{"compound": "Mn3Si", "space_group": "Fm-3m", "method": "GGA-PBEsol", "spin moment of manganese [μB]": 1.94, "expt.": "ordered moment = 1.72 μB (single crystal, for Mn, single-crystal neutron diffraction)"}
{"compound": "NiAs-type manganese arsenide", "method": "B3LYP", "spin moment of manganese [μB]": 4.15, "spin moment of arsenic [μB]": 0.24, "expt.": "ordered moment = 3.4 μB (NiAs type, for Mn), ordered moment = 0.23 μB (NiAs type, for As, magnitude only, polarized neutron diffraction)"}
{"compound": "BaMn2P2", "space_group": "I4/mmm, #139", "method": "PBE+D3", "spin moment of manganese [μB]": 1.44, "expt.": "ordered moment = 4.2 μB (ThCr2Si2-type tetragonal, powder, for Mn, neutron diffraction)"}
{"compound": "monoclinic perovskite bismuth manganite", "space_group": "C2/c, #15", "method": "rev-vdW-DF2", "spin moment of manganese [μB]": 3.40, "expt.": "BiMnO3 (monoclinic perovskite, C2): ordered moment = 3.2 μB (for Mn, 20 K, neutron powder diffraction)"}